Simulation summary

compound, symmetry, system, method, remark, result, measured
Al2TeO6, P42/mnm, -, r²SCAN, -, density 5.32 g cm⁻³; crystal binding energy relative to isolated atoms 5.32 eV per atom, -
La₃PbC, Pm3̄m, (211) face, r2SCAN+rVV10, -, E_surf 1.07 J m⁻², -
Ir₆Pt₂B₈Br₃, P1̄, (001) face, r²SCAN, -, E_surf 0.02 J m⁻², -
Pt₆SnBi, P4mm, -, r²SCAN, -, volume per atom 17.8 Å³/atom, -
TiO₂ (titanium dioxide), C2/m, -, r²SCAN, -, volume per atom 11.0 Å³/atom, TiO2 (P42/mnm): volume = 10.40 Å³/atom (diffraction)
MgZnO₂, P4/mmm, "ion: H, by: interstitial, directions: 3", "r2SCAN (on a learned potential's structures, which DFT didn't relax again where its forces were small, with any size correction from that potential's own relaxations)", -, 3D migration barrier of interstitial H 0.49 eV, -
V3Re4N6, P-6m2, (0001) surface, PBEsol, -, E_surf 2.44 J m⁻², -
Rb₂ZnSnO₄, C222₁, -, r²SCAN, -, net spin moment 0.00 μB per atom, -
RbW₃O₇F₅, C2/m, -, r2SCAN+rVV10, -, formation energy per atom -2.61 eV per atom, -
Ca₄(CN₂)N₂, Pnma, -, HSE06, -, net spin moment 0.00 μB per atom, -
Mg₄Al₆O₁₂S, I4̄3m, -, r²SCAN, -, compression modulus 109 GPa, -
ZnIn₃Te₅, P3m1, -, rev-vdW-DF2, -, density 5.64 g cm⁻³; decomposition energy (negative if stable) 78 meV atom⁻¹; electronic density of states at the Fermi level N(EF) 0.45 per eV per atom, -
Li₂SO₄ (lithium sulfate), Fd3̄m, -, r²SCAN, with most of the surface rearranged, mean surface energy of the equilibrium morphology 0.29 J m⁻²; percentage area of the main crystallographic form in the equilibrium habit 90 %; equilibrium crystal shape (ECS) flatness 1; crystal elongation from the Wulff construction 1; equilibrium crystal shape (ECS) sphericity Ψ 0.95; ΔEf (5 nm particle) -1.926 eV per atom, -
Hf₄Nb₆CdSn₄C₈, P2/m, -, r²SCAN, -, volume per atom 15.5 Å³/atom, -
FeIn₂SnO₆, Ibca, -, r2SCAN+U, -, net spin moment 0.00 μB per atom, -
MgZn₃Se₄, P4̄3m, -, G0W0 with spin-orbit coupling, -, calculated band gap 2.94 eV, -